DFT results

Pb$_{3}$TiF$_{10}$ in Pmmm | PBE | mean atomic volume: 14.1 A^3/atom
HfZr in P$\bar{6}$m2 | LDA | mean atomic volume: 21.2 A^3/atom
Cd5S4Te in I-4m2 | PBEsol | mean atomic volume: 26.5 A^3/atom
Zr$_{2}$N$_{2}$O in I4/mmm | LDA | mean atomic volume: 17.2 A^3/atom
NbMo3C2N2 in P3m1, +1.2% biaxial strain in the (0001) plane | r2SCAN+D3(BJ) | mean atomic volume: 10.5 A^3/atom
CaSrSn$_{2}$O$_{6}$ in P4/mmm | LDA | mean atomic volume: 12.8 A^3/atom
germania (GeO$_{2}$) in P4$_{3}$2$_{1}$2 | PBEsol | mean atomic volume: 14.9 A^3/atom [expt.: GeO2 (P42/mnm): volume 9.22 Å³/atom (diffraction)]
Mo$_{2}$Re$_{2}$SSe$_{7}$ in P3m1 | rev-vdW-DF2 | mean atomic volume: 19.8 A^3/atom